Simulation summary

compound, space group, measured, theory, remark, bulk over shear modulus, longitudinal sound speed [km/s], transverse sound speed [km/s], mean sound speed [km/s], Debye temperature [K], minimum lattice thermal conductivity [W/(m K)]
triclinic Ga₂Fe₃Si₃, P-1, -, r²SCAN, -, 1.32, 6.85, 4.21, 4.65, 601, 1.6
orthorhombic HfIn₂O₅, Pnma, -, r²SCAN, -, 2.53, 5.57, 2.83, 3.17, 404, 1.1
triclinic CrInSbF₆, P1, -, r2SCAN+U+rVV10, -, 2.65, 2.73, 1.37, 1.53, 182, 0.48
monoclinic AgSe, C2/c, -, r²SCAN, "metallic, and in good metals electrons carry most of the heat", 3.22, 2.92, 1.37, 1.54, 163, 0.39
Cu2InAlSe4, I-42m, -, r²SCAN, -, 2.48, 4.42, 2.26, 2.53, 265, 0.62
tetragonal BiY₂, P4/nmm, -, r2SCAN+rVV10, "metallic, and in good metals electrons carry most of the heat", 1.68, 3.86, 2.22, 2.47, 238, 0.49
NbVIr2Ge2, Pm, -, r²SCAN, -, 2.60, 5.31, 2.68, 3.00, 347, 0.90
NbS2, R3m, "NbS2 (P63/mmc): Debye temperature = 304 K (powder, calorimetric, relaxation calorimetry)", r2SCAN+rVV10, "metallic, and in good metals electrons carry most of the heat", 1.78, 4.41, 2.50, 2.78, 307, 0.72
rhombohedral RhSmSr₃O₆, R-3c, -, r²SCAN, -, 1.85, 5.59, 3.14, 3.49, 426, 1.1
tetragonal PtRh₄Sc₅, P4/mmm, -, r²SCAN, "metallic, and in good metals electrons carry most of the heat", 3.07, 5.13, 2.44, 2.75, 320, 0.85
hexagonal SnNi₂Te, P-6m2, -, r²SCAN, "metallic, and in good metals electrons carry most of the heat", 2.18, 4.62, 2.47, 2.75, 316, 0.79
hexagonal Ni₄SrBaSi₂, P-6m2, -, r²SCAN, "metallic, and in good metals electrons carry most of the heat", 2.53, 4.76, 2.42, 2.71, 303, 0.75
tetragonal MnCrCaP₂, I-4m2, -, r²SCAN, "metallic, and in good metals electrons carry most of the heat", 1.77, 5.07, 2.88, 3.20, 366, 0.89
MgAu5Ga, P4/mmm, -, r²SCAN, "metallic, and in good metals electrons carry most of the heat", 5.04, 3.27, 1.29, 1.47, 167, 0.48
MgMn4O8, P-1, -, r2SCAN+U, -, 1.73, 6.67, 3.81, 4.24, 566, 1.6
hexagonal MnZr₆Sb₂, P-62m, -, r²SCAN, "metallic, and in good metals electrons carry most of the heat", 1.88, 5.07, 2.83, 3.15, 336, 0.76
hexagonal InY₂, P6₃/mmc, -, r²SCAN, "metallic, and in good metals electrons carry most of the heat", 1.92, 4.11, 2.28, 2.54, 248, 0.52
TaO2, I41/a, -, r²SCAN, -, 2.58, 6.31, 3.19, 3.57, 469, 1.4
triclinic C₁₆H₂₀Cl₂FeMnN₆O₂, P-1, -, r2SCAN+rVV10, -, 1.85, 3.83, 2.14, 2.39, 334, 1.0
orthorhombic Al₃Sr₄Ge, Pmm2, -, r²SCAN, "metallic, and in good metals electrons carry most of the heat", 1.59, 4.29, 2.51, 2.78, 260, 0.51
triclinic C₂H₁₂Cl₂N₈O₁₀Sr, P-1, -, r2SCAN+rVV10, -, 2.80, 3.90, 1.92, 2.15, 296, 0.92
tetragonal Pd₂SbO₆, P4₂/mnm, -, r²SCAN, "metallic, and in good metals electrons carry most of the heat", 2.74, 6.68, 3.31, 3.72, 494, 1.5
monoclinic Ga₂ZnCu, P2₁/m, -, r²SCAN, "metallic, and in good metals electrons carry most of the heat", 5.06, 3.92, 1.55, 1.76, 211, 0.63
triclinic Ba₂ZnScB₃O₉, P-1, -, r²SCAN, -, 2.03, 5.51, 3.01, 3.35, 425, 1.2